First-principles data

DFT-r2SCAN gives F6LiNaSi (P-31c) a volume of 11.1 Å³ per atom.
DFT-PBE predicts that GeLiPtY (F-43m) has a volume of 17.5 Å³ per atom.
r2SCAN+D4 gives Br6CuNb (P1) a volume of 29.2 Å³ per atom.
r2SCAN+rVV10 predicts that O6RbReTa (Cm) has a volume of 15.2 Å³ per atom.
DFT-r2SCAN gives BaCdSn (P6_3/mmc) a volume of 34.5 Å³ per atom.
r2SCAN+U predicts that Fe2LiO6Ta (Fdd2) has a volume of 10.9 Å³ per atom.
r2SCAN+U gives FeO2Tl (R32) a volume of 16.1 Å³ per atom.
DFT-r2SCAN gives Pb2O3 (Pcca) a volume of 16.3 Å³ per atom. When Pb2O3 (P21/c) is measured, the volume is 15.28 Å³/atom (diffraction).
DFT-PBE predicts that Li5N2H2(NH2) (P1) has a volume of 8.2 Å³ per atom.
r2SCAN+rVV10 predicts that InScSe4Tl2 (P2/m) has a volume of 26.3 Å³ per atom.
r2SCAN+rVV10 predicts that LaPd5Au2 (P4/mmm) has a volume of 17.1 Å³ per atom.
DFT-r2SCAN predicts that O2RbY (P6_3/mmc) has a volume of 17.0 Å³ per atom.
DFT-r2SCAN gives FeMnSe2 (R3m) a volume of 23.7 Å³ per atom.
DFT-r2SCAN gives Ba2CeO6Pt (Fm-3m) a volume of 15.0 Å³ per atom. Experiment gives it a volume of 14.86 Å³/atom (diffraction).
DFT-r2SCAN gives AlMn2Rh (I4/mmm) a volume of 14.0 Å³ per atom.
DFT-r2SCAN gives Al2CrO11V2 (P1) a volume of 14.0 Å³ per atom.